Y5Sb3 (space group P6_3/mcm), uniaxially strained by +2% along [1-100], zero transverse strain / LDA / DOS within ~0.4 eV of EF 0.783 states/eV per atom
monoclinic aluminum niobate, [001] axis strained uniaxially by +0.5% / PBEsol / theoretical bandgap 3.55 eV
NiIrSi (space group F-43m) / MACE-MPA-0 (machine-learned potential) / V/N 14.3 Å^3/atom
FeCuPdNi (space group Pmm2) / PBE / crystal density 9.289 g/cm3 / mean nearest-neighbour (NN) spacing 2.559 angstrom / lattice parameter along the a axis 3.765 angstrom / b-axis length 3.819 angstrom / c-axis length 10.61 angstrom / ⟨d⟩ from the Cu site to its 12 NNs 2.600 angstrom
lithium metaborate (space group P2_1/c), pressurized to 6 GPa / PET-OMAD-S (machine-learned potential) / V/N 8.0 Å^3/atom; vs experiment: LiBO2 (P21/c) at ambient pressure: volume 9.26 Å³/atom (diffraction)
In2AsSb (space group Cc) / PET-OMat-S (machine-learned potential) / total energy with respect to the P3m1-ordered phase -4.514 meV/atom
ZnHgSe2 (space group P3m1) / PET-OMat-S (machine-learned potential) / bulk elastic modulus 47 GPa
Ti2BiKO6 (space group Fm-3m) / PBE / V/N 12.1 Å^3/atom
Ni2Nb2Ti2C (space group I-4m2) / PBE / magnetic moment 0.00 Bohr magnetons per atom
La2FeAlO6 (space group P4/mmm) / SevenNet-0 (machine-learned potential) / elastic stiffness c44 90.53 GPa
tetragonal germanium dioxide / GW (G0W0 from PBE) / theoretical bandgap 3.32 eV; vs experiment: band gap 4.68 eV (rutile)
aluminum nitride (space group F-43m), -1.6% biaxial strain parallel to (001) / r2SCAN (remark: without LO-TO splitting) / highest optical phonon frequency at Γ 688 cm^-1; vs experiment: AlN (F-43m): highest zone-centre phonon 646 cm⁻¹ (film, infrared spectroscopic ellipsometry)
NbRuCa2O6 (space group I4/m), lattice parameters set to Sr2RuNbO6 values / SCAN / DOS within ~0.2 eV of EF 0.375 states/eV per atom / spin polarisation of the electronic states near the Fermi level -99.98 % / highest spin magnetic moment among all atomic sites 0.795 Bohr magnetons
Ba2PbZr3O9 (space group P4/mmm), at 10 GPa / PBEsol / theoretical bandgap 3.41 eV
Al2LaYO6 (space group R3) / PBEsol / formation enthalpy -3.19 eV per atom
Ag2LiSb (space group Fm-3m) / PBE+D3 / V/N 18.7 Å^3/atom
Ta2TiC3 (space group P-3m1), +3% uniaxial strain along [0001], other dimensions held / PBEsol / DOS within ~0.2 eV of EF 0.323 states/eV per atom / total energy per atom referenced to zero strain 15.98 meV/atom / uniaxial stress σ (positive in tension) 15.54 GPa
SnTi2 (space group P6_3/mmc), pressurized to 7.5 GPa / PBE / V/N 17.6 Å^3/atom; vs experiment: SnTi2 (P63/mmc) at ambient pressure: volume 17.81 Å³/atom (diffraction)
beta-nickel monoaluminide, +0.8% biaxial strain parallel to (110) / EAM (force field) (remark: without LO-TO splitting) / highest optical phonon frequency at Γ 325 cm^-1
CdB2I8 (space group P-3m1) / PBE+D3(BJ) / crystal density 4.292 g/cm3 / mean nearest-neighbour (NN) spacing 2.315 angstrom / lattice parameter along the a axis 7.604 angstrom / c-axis length 8.880 angstrom / ⟨d⟩ from the Cd site to its 6 NNs 3.053 angstrom
NbTaAl2O8 (space group Cm), +2.4% biaxial strain parallel to (001) / PBEsol / total energy per atom referenced to zero strain 15.53 meV/atom / average of the two in-plane principal stresses (tension taken as positive) 8.422 GPa
Hg3Cu (space group Fm-3m) / PBEsol / crystal density 14.31 g/cm3 / mean nearest-neighbour (NN) spacing 2.927 angstrom / lattice parameter along the a axis 6.759 angstrom / d_min(Hg–any atom) 2.927 angstrom
AlGaYN3 (space group Cm) / LDA (remark: doubtful: it includes the strain energy of another functional's geometry) / formation enthalpy -1.59 eV per atom
MgB2SnO6 (space group R-3) / PW91 / V/N 9.9 Å^3/atom; vs experiment: volume 9.55 Å³/atom (diffraction)